Calculations on ZrTe4 in P4/mcc (on the lattice of TiTe4) with DFT (LDA) yield a calculated band-gap energy of 0.00 eV. Calculations on Cu2SnSb in R3m, no. 160 (using the Au2SnSb cell parameters) with HISS yield a calculated band-gap energy of 0.00 eV. Calculations on indium niobate in Pnc2, no. 30 with DFT (LDA) yield a calculated band-gap energy of 3.25 eV. With DFT-HSE06, we obtain for GaAl3N2Sb2 in P3m1, no. 156 a calculated band-gap energy of 0.00 eV. With HISS, we obtain for magnesium metagermanate in P21/m, no. 11 (+3.6% (001) biaxial strain) a calculated band-gap energy of 5.92 eV. When unstrained MgGeO3 (Pbca) is measured, the optical gap is 5.68 eV (polycrystal, 295 K, diffuse reflectance). Calculations on NiTa2S2O4 in Cm, no. 8 with DFT-HSE06 yield a calculated band-gap energy of 1.81 eV. Calculations on LaRuAsO in P4/nmm, no. 129 with OFR2 yield a calculated band-gap energy of 0.00 eV. With DSH, we obtain for BaSrPI in R3m, no. 160 a calculated band-gap energy of 2.75 eV.